We ran PBE0@PBE on a 2D sheet of In2SeS (space group R3m, rhombohedral) (2 layers) (remark: doubtful) and found that its IP is 6.8 eV.
We ran DFT-LDA on the Al4GaP5 (100) surface (space group Imm2, orthorhombic) (5.8 Å film) and found that its IP is 5.7 eV.
When the (11-20) surface of NaHFCl (space group R3m) (10.2 Å film) is calculated with PBE0@PBE, the IP is 8.4 eV.
When the (11-20) surface of C2Si (space group P3m1) (5.9 Å film) is calculated with r2SCAN meta-GGA, the IP is 5.2 eV.
We ran DFT (PBEsol) on the 4H-Ge (10-10) surface (13.9 Å film, hydrogen-capped) and found that its IP is 4.3 eV.
We ran LAK on the cubic Na2S (111) surface (3.8 Å film) and found that its IP is 4.3 eV.
When a 2D sheet of WS2 (space group P6_3/mmc, hexagonal) (2 layers) is calculated with RPBE, the IP is 5.1 eV. In experiments on WS2 (R3m), the ionisation energy is 5.74 eV (film, 1 layer).
When the (010) surface of HfVO4 (space group Cmmm) (6.6 Å film) is calculated with HSEsol (remark: doubtful: this k-mesh is coarse for a metal), the IP is 6.5 eV.
We ran HSE06 hybrid DFT on a Bi_Se center in a sheet of Sb2SeTe2 (under +1.2% of biaxial strain in its plane, 1 in 7) and found that its IP is 5.1 eV.
We ran HSE06@PBE on the AlGaP2 (11-20) surface (space group P3m1, trigonal) (11.5 Å film) and found that its IP is 6.0 eV.
We ran r2SCAN meta-GGA on the (11-20) surface of CuInO2 (space group P3m1) (3.5 Å film) and found that its IP is 5.1 eV.
We ran PW91 on a (0001)-oriented film of CO2 (about 8 Å thick, with Se for the outermost O) and found that its IP is 5.1 eV.
When the (110) surface of beta-cristobalite SiO2 (space group I-42d) (7.1 Å film) is calculated with DFT (PBEsol), the IP is 8.1 eV. In the lab, SiO2 (amorphous) shows an ionisation energy of 9.4 eV.
When the Al2GaP3 (100) surface (space group I-4m2, tetragonal) (7.7 Å film) is calculated with HSE06@PBE, the IP is 6.1 eV.
When a 2D sheet of Sn3PbO4 (space group Pmm2, orthorhombic) (2 layers) is calculated with revPBE+D3(BJ) (remark: doubtful), the IP is 4.6 eV.
When the Al2InP2As (11-20) surface (space group P3m1, trigonal) (8.0 Å film) is calculated with DFT (PBEsol), the IP is 5.4 eV.
When the Hg3S2Te (11-20) surface (space group P3m1, trigonal) (6.6 Å film) is calculated with PBE+D3(BJ), the IP is 5.3 eV.
When the In2PAs (11-20) surface (space group R3m, rhombohedral) (4.2 Å film) is calculated with r2SCAN+D4, the IP is 5.4 eV.
When a 2D sheet of MoSe2 is calculated with HSE06 hybrid DFT, the IP is 5.7 eV.
When a sheet of WMoS4 (space group Pm) (1 layer) is calculated with HSE06@PBE, the IP is 6.0 eV.
When the Ta3N5 (001) surface (space group Cmcm, orthorhombic) (15.5 Å film) is calculated with DFT-LDA, the IP is 5.2 eV. In experiments on Ta3N5 (orthorhombic, Cmcm), the ionisation energy is 6.2 eV (nanostructure, UPS).
When a 2D sheet of GaInSeTe (space group R3m, rhombohedral) (2 layers) is calculated with PBE+D3(BJ) (remark: doubtful), the IP is 4.8 eV.
We ran r2SCAN meta-GGA on the NaNCO (11-20) surface (space group R3m, rhombohedral) (3.5 Å film) and found that its IP is 6.9 eV.
When a (110)-oriented film of BP (about 10 Å thick, with N for the outermost P) is calculated with DFT (PBEsol), the IP is 4.9 eV.